At the r2SCAN level, GaMoHfC in P-3m1 shows a ρ(300 K) of 38.2 micro-ohm cm.
According to optB88-vdW, TaPt6Si4 in P-6m2 has an E_form of -0.46 eV/atom.
At the r²SCAN+D3(BJ)-ATM level, Be2PN3 in Cmc21 (+0.75% uniaxial strain along [001]) (remark: without LO-TO splitting) shows a maximum zone-center phonon frequency (no LO-TO splitting) of 1030 cm⁻¹.
According to PBEsol, In3Ti2La in P4/mmm (using the LaSc2In3 cell parameters) has a magnetic moment per atom of 0.20 μ_B/atom.
At the HISS level, TiSiC2 in R3m (remark: without LO-TO splitting) shows a maximum zone-center phonon frequency (no LO-TO splitting) of 876 cm⁻¹.
In experiments on CuS2 (Pa-3), the electron–phonon coupling constant is 0.47 (by McMillan's formula, from Tc and the Debye temperature). According to r2SCAN, CuS2 (copper disulfide) in Pnnm has an electron-phonon coupling constant λ of 0.420 and an electronic mean free path ℓ at 300 K of 6.053 nm.
According to optB86b-vdW, ZnRh2Nb in P4/mmm has a V/N of 14.7 Å^3/atom.
According to HSE06, ZnNb in P4/mmm has a V/N of 16.0 Å^3/atom.
According to r²SCAN+SOC, Al3Au5PdZr3 in Imm2 (remark: doubtful: it includes the strain energy of another functional's geometry) has an E_form of -0.66 eV/atom.
According to HSE06, chalcopyrite ZnGeSb2 ((001) in-plane biaxial strain of -3%) has a V/N of 27.7 Å^3/atom.
According to PBEsol, RhVTi2 in P4/mmm has a lowest ω_opt(Γ) (< 0 if imaginary) of 161.7 cm⁻¹.
According to PBEsol, TaRb2SBr5 in I4mm has a B_0 of 13 GPa.
According to PBEsol, KCsTeBr4I2 in I-4m2 has a reciprocal of the direction-averaged inverse hole effective mass of 0.955 m0 and a maximum zone-centre phonon frequency ω_max of the modelled cell of 190.1 cm⁻¹.
At the SevenNet-0 (machine-learned potential) level, Fe3Cd2Si in R-3m ((0001) in-plane biaxial strain of +1.6%) (remark: without LO-TO splitting) shows a maximum zone-center phonon frequency (no LO-TO splitting) of 387 cm⁻¹.
At the MACE-MPA-0 (machine-learned potential) level, Ti2Hf2O in P-3m1 shows a V/N of 16.3 Å^3/atom.
At the AM05 level, Al4AgZnAu4Sr2 in C2/m shows a DOS within ~0.4 eV of E_F of 0.333 states/eV per atom.